AlB2-type MgB2 (P6/mmm) by DFT (LDA) -> atomic volume 9 Å³/atom [observed: volume = 9.68 Å³/atom (diffraction)]
Al₃AsP₂ (P3m1), neutral aluminum-on-phosphorus antisite (site 2 of 2), 24-atom cell, from the pure elements by r²SCAN+D3(BJ) (remark: doubtful: it includes the strain energy of another functional's geometry) -> E_form 4.4 eV
Ga5PAs2Sb2 (R3m), (11-20) surface, 4.1 Å film by DFT-PBEsol -> surface energy σ 0.5 J/m^2
(110)-oriented YCu surface (Pm3̄m), 12.1 Å film by DFT-PBE -> E_vac − EF 3.3 eV
lautite (CuAsS), neutral sulfur monovacancy, 24-atom cell, from the pure elements by DFT-PBEsol -> E_form 2.0 eV
BiNbSe₄ (Pmn2₁) by PBE+D3(BJ) -> density 6.699 g/cm³, ⟨dNN⟩ 2.610 Å, length of lattice vector a 3.711 Å, length of lattice vector b 6.965 Å, length of lattice vector c 11.85 Å, average Se nearest-neighbor distance 2.611 Å
BiSbS₂I₂ (Pmc2₁) by PBEsol+D3(BJ) -> electron band mass 0.27 m0
NbN (Amm2), Ta substituting for Nb, under -1.2% of biaxial strain in the (10-10) plane, 25% Ta by DFT-PBE -> length of lattice vector a 2.846 Å, length of lattice vector b 2.924 Å, length of lattice vector c 5.161 Å, average distance from the impurity site to the 6 nearest atoms 2.214 Å, change in average atomic volume -0.044 %